ScY2 in Cmcm, No. 63, on the lattice of La2Sc / SG4 / computed energy gap: 0.00 eV
SnCuAu2 in R3m, No. 160 / DFT-PBEsol (remark: without LO-TO splitting) / top zone-centre optical mode: 192 1/cm
YZr3N4 in Pm-3m / DFT-r2SCAN / electronic DOS in a window of about ±0.2 eV centered on the Fermi energy: 0.280 states/eV per atom
WMoSc2Mg2O8 in C2/m, No. 12, -0.75% uniaxial strain along [010] / PET-OMat-S (machine-learned potential) (remark: not the ground state; doubtful: it relaxed to a cell whose proportions differ from the given one's by over 8%) / average volume per atom: 12.5 Å^3/atom
double perovskite NbLa2LiO6, +4.5% shear strain between [001] and [010] / DFT-HSE06 (remark: without LO-TO splitting) / top zone-centre optical mode: 734 1/cm
Cs2SeCl4Br2 in I4/mmm, No. 139 / HLE16 / computed direct band gap: 2.675 eV
NbLaBa2O6 in R-3, No. 148, on the lattice of Ba2LaBiO6 / DFT-r2SCAN (remark: without LO-TO splitting) / top zone-centre optical mode: 722 1/cm
2H-NiBaO3, +2% biaxial strain in the (0001) plane / TASK / computed energy gap: 1.72 eV
ZnAg2GeTe4 in I-42m, No. 121 / vdW-DF2 / electronic DOS in a window of about ±0.2 eV centered on the Fermi energy: 0.329 states/eV per atom
Th4Si3GeSe4 in C2/m, No. 12 / MACE-MPA-0 (machine-learned potential) (remark: doubtful: the cell and its end members may not have kept one structure) / ThSiSe–ThGeSe mixing energy (I4/mmm endmembers as reference): -1.304 meV atom⁻¹
Ga2Cr5Zr in P-4m2, No. 115 / MACE-MPA-0 (machine-learned potential) / B0: 169 GPa
Mg2PbI6 in C2/m / rVV10 (remark: without LO-TO splitting) / top zone-centre optical mode: 220 1/cm
quartz-type GeO2, -3% biaxial strain in the (0001) plane / PET-OMAD-S (machine-learned potential) (remark: without LO-TO splitting) / top zone-centre optical mode: 891 1/cm [lab value: unstrained GeO2 (P3121): highest zone-centre phonon 960 cm⁻¹ (Raman)]
Sn2TeS2 in C2/m, No. 12 / HSEsol (remark: doubtful: it includes the strain energy of another functional's geometry) / Sn2Te3–Sn2S3 mixing energy (P-3m1 endmembers as reference): 15.14 meV atom⁻¹
Zn2HgMg3S2Se4 in P1, No. 1 / DFT-HSE06 / average volume per atom: 24.5 Å^3/atom
H8PNF2 in F-43m, No. 216 / DFT-PBEsol / average volume per atom: 7.4 Å^3/atom
ZnLuMg in P-62m, No. 189, on the lattice of MgLaZn / PET-OMat-S (machine-learned potential) (remark: without LO-TO splitting) / top zone-centre optical mode: 207 1/cm
LiCsSe in P42/mmc, No. 131 / DFT-r2SCAN / E_form: -0.90 eV atom⁻¹
Zn3ZrY2 in C2/m, No. 12 / DFT-HSE06 / electronic DOS in a window of about ±0.4 eV centered on the Fermi energy: 0.669 states/eV per atom
AgSiAs in R3m, No. 160, on the lattice of AgSiP / DFT-HSE06 / computed direct band gap: 1.690 eV
Pb4C3Ge in I-42m, No. 121 / DFT-r2SCAN / electronic DOS in a window of about ±0.2 eV centered on the Fermi energy: 0.074 states/eV per atom
NbSr2O4 in I4/mmm, No. 139, at 20 GPa / HISS (remark: without LO-TO splitting) / top zone-centre optical mode: 791 1/cm
Ga4AsN3 in P-43m / LAK (remark: doubtful: it includes the strain energy of another functional's geometry) / GaAs–GaN mixing energy (F-43m endmembers as reference): 319.0 meV atom⁻¹
RhNaTe2 in R-3m, No. 166 / DFT-HSE06 / computed direct band gap: 1.339 eV
RhIrTiMg in F-43m, No. 216 / DFT-r2SCAN (remark: doubtful) / ρ(300 K): 11.5 μΩ·cm
elpasolite-type AlNaCs2F6, +1% biaxial strain in the (001) plane / DD-r2SCANH / computed energy gap: 12.42 eV
Ti4AuCu in P4/mmm, on the lattice of Ti4NiCu / DFT-r2SCAN / average nearest-neighbor distance: 2.667 Å / average nearest-neighbor distance at the 8-coordinate Au site: 2.761 Å
Al6P5As in P3m1, No. 156 / GFN1-xTB (tight binding) (remark: without LO-TO splitting) / top zone-centre optical mode: 430 1/cm
SnAs3 in Pmm2, No. 25 / r2SCAN+SOC / average volume per atom: 23.3 Å^3/atom
Ga2GeSe in I-42d, No. 122, at 6 GPa / MACE-MPA-0+D3(BJ) (machine-learned potential) / lowest Γ-point phonon frequency excluding acoustic modes (imaginary reported as negative): 22.48 1/cm
Be2SrP2 in I4/mmm, No. 139 / HSE03 / computed direct band gap: 1.320 eV
BaMgYWO6 in Cm / DFT-r2SCAN / volumetric mass density: 6.620 g/cc / average nearest-neighbor distance: 2.069 Å / cell length a: 9.595 Å / unit cell dimension b: 5.990 Å / c: 5.627 Å / β angle of the conventional unit cell: 124.6 deg